1. tetragonal OsIn3 (P42/mnm): HSE06 computed direct band gap 1.224 eV, VRH shear modulus G 63.58 GPa, Young's modulus (Voigt–Reuss–Hill average) 159.3 GPa, elastic modulus C11 190.3 GPa, elastic modulus C12 71.94 GPa, elastic modulus C13 76.31 GPa
2. MgSe (P42/mnm), +2.25% shear strain between [001] and [110]: DD-r2SCANH computed direct band gap 4.481 eV [lab value: unstrained MgSe (zinc blende, F-43m): band gap 4.05 eV (300 K)]
3. cubic ScAuGe (F-43m): r2SCANh computed direct band gap 1.357 eV
4. Pb3HgTe4 (R3m): r2SCANh computed direct band gap 1.292 eV
5. wurtzite aluminum arsenide (P63mc), at a pressure of 3 GPa: HSE06 computed direct band gap 2.677 eV [lab value: AlAs (F-43m) at ambient pressure: smallest direct gap 3.0 eV (approximate)]
6. trigonal SrZrSO6 (P312): GW (G0W0 from PBEsol) computed direct band gap 4.344 eV
7. In2Al3N5 (R3m), at 5 GPa: HSE06 computed direct band gap 2.178 eV
8. tetragonal ordered Si0.875Ge0.125 (I-42m): r2SCAN0 computed direct band gap 1.954 eV
9. tetragonal magnesium oxide (P42/mnm), -1.5% [110] uniaxial strain, lateral dimensions fixed: HSE06 computed direct band gap 5.101 eV [lab value: unstrained MgO (Fm-3m): band gap 7.7 eV (direct, optical)]
10. rhombohedral Rb3SbTe3 (R3m): HSE06 computed direct band gap 1.836 eV, reciprocal of the direction-averaged inverse hole effective mass 0.882 m_0
11. tetragonal BeAg2TiS4 (I-42m), -3% [100] uniaxial strain: HSE06 computed direct band gap 2.224 eV, strain energy per atom 2.240 meV/atom, uniaxial stress (+ tensile, − compressive) -1.135 GPa
12. orthorhombic MgHgBeS3 (Imm2), (001)-plane biaxial strain: -1.5%: HSEsol+SOC computed direct band gap 2.574 eV, strain energy per atom 2.286 meV/atom, average in-plane stress (tensile positive) -1.243 GPa
13. orthorhombic ordered Ge0.5Si0.5O2 (Cmmm), at a pressure of 6 GPa: HSE06 computed direct band gap 5.567 eV
14. K2HgSnSe4 (I-42m), at 1 GPa: HSE06 computed direct band gap 2.448 eV
15. rhombohedral Mg3Zn4O7 (R3m), biaxially strained by +3% in the (0001) plane, cell otherwise fixed: PBEsol computed direct band gap 1.119 eV
16. K2MgGeTe4 (I-42m): HISS computed direct band gap 1.853 eV
17. monoclinic Ba2LaNbO6 (C2/m), +2% [100] uniaxial strain, lateral dimensions fixed: HSE06 computed direct band gap 4.644 eV, strain energy per atom 4.120 meV/atom, uniaxial stress (+ tensile, − compressive) 4.002 GPa
18. orthorhombic gallium tantalate (Cmmm), +2% [100] uniaxial strain: HSE06 computed direct band gap 3.473 eV
19. triclinic BeZnGe2P2As2 (P1): HSE06 computed direct band gap 1.829 eV
20. monoclinic Cs3RbCu2P2 (Pm): r²SCAN computed direct band gap 1.156 eV
21. monoclinic NaTlS5 (Cm): HLE16 computed direct band gap 2.064 eV
22. monoclinic BaSr2CaSe4 (P2/m): DD-RSH-CAM computed direct band gap 3.599 eV
23. hexagonal scandium oxide (P63/mmc): HSE06 computed direct band gap 4.899 eV [lab value: Sc2O3 (cubic, Ia-3): band gap 6.0 eV]
24. tetragonal KNa4CuO2Se (P4/mmm): r²SCAN computed direct band gap 2.014 eV
25. CdTiN2 (R-3m): LDA computed direct band gap 1.099 eV
26. Li3NbS3Te (R3m), +2% biaxial strain in the (0001) plane: HSE06 computed direct band gap 3.373 eV
27. tetragonal CaSnN2 (P4/nmm): HSE06 computed direct band gap 2.211 eV [lab value: CaSnN2 (R-3m): band gap 2.3 eV (UV-vis diffuse reflectance)]
28. monoclinic CaN2Cl2 (C2/m), (001)-plane biaxial strain: +0.8%: rVV10 computed direct band gap 5.430 eV
29. tetragonal Ba2Lu2O5 (P4/mmm): SCAN+rVV10 computed direct band gap 2.369 eV
30. hexagonal lithium peroxide (P-62m), +2% [1-100] uniaxial strain: HSE06 computed direct band gap 5.092 eV [lab value: unstrained LiO (P63/mmc): optical gap 3.0 eV (powder, 295 K, UV/Vis diffuse reflectance)]
31. molybdenum trioxide-II, +0.75% [001] uniaxial strain: HSE06 computed direct band gap 4.240 eV [lab value: MoO3 (orthorhombic alpha-MoO3, Pnma): smallest direct gap 3.2 eV (nanostructure, diffuse reflectance spectroscopy)]
32. trigonal Ga2AlN3 (P3m1), -1.5% [0001] uniaxial strain: HSE06 computed direct band gap 3.751 eV [lab value: Ga2AlN3 (alloy, P63mc): band gap 4.09 eV (film, photoluminescence peak)]